At the PBEsol+U level, MnTe (space group R$\bar{3}$m, no. 166) shows a largest single-site spin moment (m$_{max}$) of 4.564 Bohr magnetons. Measurements on MnTe (P63/mmc) find an ordered moment of 4.62 μB (single crystal, for Mn, 2 K, single-crystal neutron diffraction). According to PBE+U, CoK$_{3}$F$_{5}$ (space group I4/mcm, no. 140) has a largest single-site spin moment (m$_{max}$) of 2.730 Bohr magnetons.